Calculated properties

SnO (Pmn21) | SevenNet-0 (machine-learned potential) (remark: doubtful: it includes the strain energy of another functional's geometry) | energy difference ΔE with respect to the Cmc21 phase: -35.24 meV atom⁻¹
HfMo<sub>4</sub>NbW<sub>2</sub> (P4/mmm) | PBEsol | density of states within about 0.2 eV of the Fermi energy: 0.573 states/eV per atom
MnRh2O4 (Fd-3m), +1.2% biaxial strain in the (001) plane | CHGNet 0.3.0 (machine-learned potential) | energy relative to the unstrained structure: 0.414 meV atom⁻¹ | mean in-plane normal stress in the tension-positive convention: 0.599 GPa
GaInS<sub>2</sub>, nanosheet | HSE03 (remark: doubtful) | VBM depth below vacuum: 6.9 eV
wurtzite GaAs (P63mc), +1% biaxial strain in the (10-10) plane | MACE-MPA-0 (machine-learned potential) | lowest Γ-point phonon frequency excluding acoustic modes (imaginary reported as negative): 60.90 1/cm
α-sodium hydroxide (Cmcm), -1.5% axial strain along [100] at fixed cross-section | PBE | CBM effective mass: 0.50 m0
B20 cobalt monosilicide, -3% strain applied along the [001] axis | PET-OMat-S (machine-learned potential) | energy relative to the unstrained structure: 9.465 meV atom⁻¹ | uniaxial tensile stress (negative in compression): -9.634 GPa
AgAl<sub>2</sub>Ni (R3m) | LDA | mean Fermi speed: 5.727 10⁵ m/s
HfO<sub>8</sub>Si<sub>2</sub>Sn (I-4m2) | HSE06 | calculated bandgap energy: 4.6 eV
Ag<sub>3</sub>Cu<sub>2</sub>GaNi<sub>2</sub> (Pmmm) | PBE | a-axis lattice constant: 3.820 angstrom | b: 4.049 angstrom | lattice parameter c: 7.324 angstrom | ρ<sub>calc</sub>: 9.350 g/cc | mean distance to the closest neighbouring atom: 2.620 angstrom | minimum first-shell distance around Cu: 2.631 angstrom
delta-vanadium nitride | r2SCAN | volume per atom: 9 A^3/atom [observed: volume = 8.79 Å³/atom (diffraction)]
cubic perovskite rubidium zinc fluoride (Pm-3m) | r2SCAN | calculated E<sub>g</sub> (direct): 6.227 eV
AgAl<sub>2</sub>Ti (R3m) | EAM (force field) | elastic stiffness constant C<sub>44</sub>: 20.21 GPa | polycrystalline Poisson's ratio ν (Hill average): 0.365 | v<sub>L</sub> (polycrystal): 4.774 km s⁻¹ | transverse acoustic velocity v<sub>T</sub> in polycrystalline form: 2.198 km s⁻¹ | Debye temperature derived from elastic moduli: 285.9 K
HfN<sub>4</sub>Sc<sub>3</sub> (Pm-3m) | PBEsol | a-axis lattice constant: 4.468 angstrom | ρ<sub>calc</sub>: 6.875 g/cc | mean distance to the closest neighbouring atom: 2.234 angstrom
O<sub>8</sub>SiSnZn<sub>4</sub> (F-43m) | PBEsol | calculated E<sub>g</sub> (direct): 1.182 eV
Al<sub>2</sub>P<sub>3</sub>Tl (I-4m2) | LDA | CBM effective mass: 0.13 m0
Al<sub>2</sub>NP (P3m1), (0001)-plane biaxial strain: -2.4% | PET-OMat-S (machine-learned potential) (remark: without LO-TO splitting) | maximum zone-center phonon frequency (no LO-TO splitting): 635 1/cm
C<sub>2</sub>GePb<sub>3</sub> (P3m1) | PBE | density of states within about 0.4 eV of the Fermi energy: 0.236 states/eV per atom
B2NP (R3m) | PBE | calculated E<sub>g</sub> (direct): 1.510 eV
praseodymium(III) oxide (Pr<sub>2</sub>O<sub>3</sub>) (P6/mmm) | PBEsol | volume per atom: 20 A^3/atom [observed: Pr2O3 (P321): volume = 15.40 Å³/atom (diffraction)]
Ge<sub>3</sub>Si<sub>2</sub>Sn (Imm2), (001)-plane biaxial strain: -1.2% | PBE | energy relative to the unstrained structure: 2.696 meV atom⁻¹ | mean in-plane normal stress in the tension-positive convention: -1.497 GPa
Ge<sub>2</sub>Sb<sub>2</sub>SeTe<sub>4</sub> (Cm), (010)-plane biaxial strain: -1.5% | PBEsol | volume per atom: 28 A^3/atom
Al<sub>3</sub>Cu (P4/mmm) | r2SCAN | volume per atom: 15 A^3/atom
GeSi (Imm2), (010)-plane biaxial strain: -0.5% | GFN1-xTB (tight binding) | energy relative to the unstrained structure: 0.537 meV atom⁻¹ | mean in-plane normal stress in the tension-positive convention: -0.742 GPa